Compound  Space group  System  Method  V/N [Å3/atom]  experiment
AuF₇V  C2/m  -  r2SCAN+U  13  -
SmSbSe  P4/nmm  -  r2SCAN+rVV10  26  -
Al₂As₂SeSn  R3m  -  DFT-r2SCAN  25  -
titanium dioxide  Pnma  -  DFT-PBE  17  TiO2 (P42/mnm): volume 10.39 Å³/atom (diffraction)
B₄Re₅V₃  Pm  -  DFT-r2SCAN  11  -
BeCs₂CuF₆  P2₁/m  -  DFT-r2SCAN  18  -
IrMo2Te4I3  P312  -  r2SCAN+D4  30  -
KBiHfS4  Pmma  -  DFT-r2SCAN  29  -
Li₂WO₄·H₂O  P2/c  -  r2SCAN+rVV10  10  -
Cl₂·H₂O  P2₁  -  r2SCAN+D4  17  -
KSe₄SiY  C2/m  -  r2SCAN+rVV10  31  -
AgLiSc₂  Fm3̄m  -  DFT-PBE  20  -
HfNa₂Se₃  C2/m  -  HSE06+D3  22  -
GePtSc  P6₃/mmc  -  DFT-r2SCAN  17  -
F₄LiMo  Cmmm  -  DFT-HSE06  12  -
Cl₄Te₃Zr₂  P1  -  r2SCAN+rVV10  31  -
Cs2RbYF6  P21/c  -  DFT-r2SCAN  22  Cs2RbYF6 (Fm-3m): volume 22.29 Å³/atom (diffraction)
BaCd2As2  I4/mmm  -  HSEsol  26  -
Sb₇Zr₁₀  P3̄1m  no spin  DFT-r2SCAN  22  -
Ba₂GeSe₄  P2₁/m  -  r2SCAN+rVV10  31  volume 30.72 Å³/atom (diffraction)
EuRh2B2  I4/mmm  -  DFT-PBE  15  -
B₂Fe₂Sc  I4/mmm  -  DFT-r2SCAN  10  -
InAlSi2O6  C2  -  DFT-r2SCAN  17  -
AsF₃Li₆  Cmcm  -  DFT-r2SCAN  11  -
VW₃  Fm3̄m  -  DFT-r2SCAN  15  -
Li₅S₄Tl  P3̄m1  -  r2SCAN+rVV10  18  -
MnO₄Ti  P4̄2₁m  -  r2SCAN+U  10  -
ScSbTe  P4/nmm  no spin  DFT-r2SCAN  26  -
RbSb  P2₁2₁2₁  -  HSEsol  42  volume 42.17 Å³/atom (diffraction)
NiO₂Sr  Cmcm  -  DFT-r2SCAN  14  volume 14.34 Å³/atom (diffraction)
F₇Mn₂Na  C2/c  -  r2SCAN+U  15  -
La2H4Te  P-3m1  -  r2SCANh  17  -